DFT results

GGA-PBE gives the (11-20) surface plane of ordered Cd$_{0.5}$Hg$_{0.5}$S$_{0.5}$Se$_{0.5}$ (R3m) (8.6 Å film) a surface energy of 0.2 J/m².
LDA gives a sheet of InGaTe2 (P63mc) (2 layers) (remark: doubtful) an ionization potential of 5.1 eV.
GGA-PBEsol gives an As-for-Si substitution (As$_\text{Si}$) in CaPd$_2$Si$_2$ (I4/mmm) (1 in 10) a density of states within about 0.4 eV of the Fermi level of 0.499 states/eV per atom.
RPBE predicts that the (001) surface of rock-salt LaTe (Fm-3m) (9.7 Å film) has a work function of 2.7 eV.
PBE+D3(BJ) gives the (100) surface of CuSbS2 (Pnma) (15.0 Å film) an electron affinity of 4.8 eV. As measured, CuSbS2 (Pnma) has an electron affinity of 3.43 eV (XPS).
r²SCAN gives ScAuSi (P-6m2) a density of states within about 0.4 eV of the Fermi level of 0.386 states/eV per atom.
r²SCAN gives CaPb3 (Pm-3m) a volume of 30 Å³ per atom. In experiments on it, the volume is 29.25 Å³/atom (diffraction).
PBE+D3(BJ) predicts that a freestanding sheet of SnHgSe$_2$ (Cm) (2 layers) has a mean electron mass of 0.30 electron masses.
GGA-PBE gives the (0001) surface plane of alpha-quartz SiO$_2$ (P3$_2$21) (7.3 Å film) a calculated band gap of 3.7 eV. In the lab, bulk SiO2 (quartz, P3121) shows a band gap of 9.0 eV (approximate).
GGA-PBEsol predicts that the (110) surface plane of CsTlClBr (P4mm) (13.7 Å film) (remark: doubtful: it includes the strain energy of another functional's geometry) has a surface energy of 0.1 J/m².
GGA-PBEsol gives a Zn-for-Ag substitution (Zn$_\text{Ag}$) (site 3 of 4) in AgAl (Pm) (under +1.5% of biaxial strain in the (001) plane, 12.5% Zn) (remark: doubtful: differences from other cells or methods may come from unequal k-meshes, smearings or other settings) a density of states within about 0.4 eV of the Fermi level of 0.351 states/eV per atom.
HSE06@PBE gives the (010) surface plane of BiSeI (Pnma) (4.2 Å film) a calculated band gap of 2.9 eV. Experiment gives bulk BiSeI (SbSI type, Pnma) a band gap of 1.32 eV.
GGA-PBE gives a Si-for-As substitution (Si$_\text{As}$) (site 1 of 3) in ordered In$_{0.5}$Ga$_{0.5}$P$_{0.25}$As$_{0.75}$ (R3m) (1 in 12) (remark: doubtful: the moment doesn't fit the electron count, so bands are partly filled on this k-mesh) a net spin moment of the cell of 0.635 μB and a largest spin moment on one atom of 0.078 μB.
revTPSS predicts that LiAg$_2$ (P-3m1) has a density of states within about 0.4 eV of the Fermi level of 0.277 states/eV per atom.
GGA-PBEsol gives KScO$_2$ (R-3m) (remark: doubtful: it includes the strain energy of another functional's geometry) an energy of formation of -3.0 eV per atom.
RPBE predicts that TaMo (Cmmm) (remark: doubtful: it includes the strain energy of another functional's geometry) has an energy of formation of -0.1 eV per atom.
PBE+D3(BJ) predicts that Cd$_2$HgSSe$_2$ (Imm2) (remark: doubtful: it includes the strain energy of another functional's geometry) has an energy of formation of -0.4 eV per atom.
GGA-PBE gives the (11-20) surface plane of layered hexagonal AlN (P6$_3$/mmc) (9.9 Å film) an ionization potential of 4.7 eV. Experiment gives AlN (P63mc) an ionisation energy of 9.5 eV (air-exposed epitaxial film, unchanged after sputter and anneal, synchrotron ARUPS).
PET-MAD-S 1.6 (machine-learned potential) predicts that ScAu2In (Fm-3m) has a volume of 19 Å³ per atom. In experiments on it, the volume is 18.73 Å³/atom (diffraction).
GGA-PBEsol gives the (111) surface of Cu2O (Pn-3m) (7.3 Å film) a mean distance to the nearest neighbour of 1.830 Å, a distance between the film's outermost nuclei of 6.170 Å and a shortest distance between two atoms of 1.813 Å.
GGA-PBEsol gives Ru$_3$RhCo$_2$Al$_6$ (P2/m) a volume of 13 Å³ per atom.
GGA-PBEsol gives YScInN3 (Imm2) a mean electron mass of 0.38 electron masses.
HSE06@PBE gives a freestanding sheet of ordered In$_{0.5}$Ga$_{0.5}$S (P3m1) (2 layers) an ionization potential of 6.7 eV.
GGA-PBEsol predicts that InGaZnO4 (R3m) has a lattice constant a of 3.318 Å, a lattice constant c of 25.80 Å, a density of 6.360 g/cm³, a mean distance to the nearest neighbour of 1.985 Å and a mean distance from Ga to its 5 nearest neighbours of 1.935 Å. As measured, InGaZnO4 (R-3m) has a density of 6.1 g/cm³ (single crystal, epitaxial film, X-ray reflectivity).